Simulation summary

1. Ni2Si (nickel silicide) (Pmmn), same cell size and shape as Ni2Ge: DFT-r2SCAN electron-phonon coupling constant λ 0.242, electrons' mean free path at 300 K 9.496 nm
2. RuIr (Pmma): DFT-r2SCAN electron-phonon coupling constant λ 0.464, electrons' mean free path at 300 K 6.786 nm
3. TaVN2 (tantalum vanadium nitride) (Pmma): DFT-r2SCAN electron-phonon coupling constant λ 0.400, electrons' mean free path at 300 K 5.732 nm
4. Y-Cu-Ga compound Y2CuGa (Fm-3m): DFT-PBEsol (remark: doubtful: two programs disagree under PBEsol) electron-phonon coupling constant λ 0.801
5. Cu-Al compound CuAl (Cmme): DFT-PBEsol electron-phonon coupling constant λ 0.272, electrons' mean free path at 300 K 15.34 nm
6. Ti-Cu-Ga compound TiCu2Ga (Fm-3m), same cell size and shape as TiCu2Al: DFT-r2SCAN electron-phonon coupling constant λ 0.329, electrons' mean free path at 300 K 6.321 nm
7. Nb-W-Mo compound NbWMo2 (Imm2): DFT-r2SCAN electron-phonon coupling constant λ 0.239, electrons' mean free path at 300 K 20.22 nm
8. Zr4B2SbS (P-6m2): DFT-r2SCAN electron-phonon coupling constant λ 0.282
9. Ti-Ta-Mo compound Ti2TaMo3 (P2/m): DFT-r2SCAN electron-phonon coupling constant λ 0.794, electrons' mean free path at 300 K 3.338 nm
10. Ti-Nb-Zn compound TiNbZn (Imm2): DFT-r2SCAN electron-phonon coupling constant λ 0.377, electrons' mean free path at 300 K 5.157 nm
11. VMoSi2 (Pmm2), on the lattice of TiMoSi2: DFT-PBEsol electron-phonon coupling constant λ 0.493, electrons' mean free path at 300 K 4.245 nm
12. TaMoAs2 (tantalum molybdenum arsenide) (Imm2), -2% equibiaxial strain in (100): DFT-PBEsol electron-phonon coupling constant λ 0.333, electrons' mean free path at 300 K 7.598 nm
13. MnP-type WP, under uniaxial strain of -2% in the [100] direction: DFT-r2SCAN electron-phonon coupling constant λ 0.499, electrons' mean free path at 300 K 4.367 nm [observed: unstrained WP (Pnma): electron–phonon coupling constant 0.453 (single crystal, by McMillan's formula, McMillan formula)]
14. CdAlB4 (cadmium aluminum boride) (Immm), same cell size and shape as MgAlB4: DFT-PBEsol electron-phonon coupling constant λ 0.302, electrons' mean free path at 300 K 30.06 nm
15. HfTi3C4 (hafnium titanium carbide) (Cmmm), same cell size and shape as NbTi3C4: DFT-PBEsol electron-phonon coupling constant λ 0.193, electrons' mean free path at 300 K 22.28 nm
16. V-W compound VW3 (Fm-3m): DFT-r2SCAN electron-phonon coupling constant λ 0.179, electrons' mean free path at 300 K 23.46 nm
17. Ta4CN3 (Pmm2): DFT-r2SCAN electron-phonon coupling constant λ 0.321, electrons' mean free path at 300 K 5.859 nm
18. Nb-Ta-Mo compound Nb2TaMo (C2/m), same cell size and shape as Nb2WMo: DFT-PBEsol electron-phonon coupling constant λ 0.797, electrons' mean free path at 300 K 5.277 nm
19. Nb2B3 (niobium boride) (Imm2): DFT-PBEsol electron-phonon coupling constant λ 0.609, electrons' mean free path at 300 K 3.730 nm
20. NaCl-type LaO: DFT-r2SCAN (remark: doubtful) electron-phonon coupling constant λ 1.164, electrons' mean free path at 300 K 2.731 nm [observed: electron–phonon coupling constant 0.68 (polycrystal, by McMillan's formula, McMillan equation)]
21. NbTa2Ge2Si4 (C222): DFT-r2SCAN electron-phonon coupling constant λ 0.454, electrons' mean free path at 300 K 6.656 nm
22. W-Ir-Ag compound W2IrAg (Pmmm): DFT-r2SCAN electron-phonon coupling constant λ 0.528, electrons' mean free path at 300 K 7.231 nm
23. NiPtAl2 (Fm-3m): DFT-r2SCAN electron-phonon coupling constant λ 0.553, electrons' mean free path at 300 K 13.55 nm
24. Mo-W-Al compound Mo2WAl (Fm-3m), same cell size and shape as Ti2WAl: DFT-PBEsol electron-phonon coupling constant λ 0.582, electrons' mean free path at 300 K 3.982 nm
25. Ca-Zn-Al compound Ca2Zn3Al (Cm): DFT-r2SCAN electron-phonon coupling constant λ 0.322, electrons' mean free path at 300 K 9.548 nm
26. CsCl-type AlRu, +0.5% equibiaxial strain in (110): DFT-r2SCAN electron-phonon coupling constant λ 0.386, electrons' mean free path at 300 K 8.692 nm
27. HfNbN (hafnium niobium nitride) (Pmn2_1): DFT-r2SCAN electron-phonon coupling constant λ 0.172, electrons' mean free path at 300 K 11.93 nm
28. Nb-Al compound NbAl (Cmmm): DFT-PBEsol electron-phonon coupling constant λ 0.309, electrons' mean free path at 300 K 11.55 nm
29. Sc-Pt-In compound ScPt2In (Cmcm): DFT-r2SCAN electron-phonon coupling constant λ 0.394, electrons' mean free path at 300 K 7.374 nm
30. rock-salt TiN (Fm-3m): DFT-r2SCAN electron-phonon coupling constant λ 0.754, electrons' mean free path at 300 K 3.768 nm
31. Ta-V-Mo-Rh compound TaVMoRh (F-43m): DFT-r2SCAN electron-phonon coupling constant λ 0.866, electrons' mean free path at 300 K 1.988 nm
32. CrB-type YSi (Cmcm): DFT-r2SCAN electron-phonon coupling constant λ 0.265, electrons' mean free path at 300 K 8.300 nm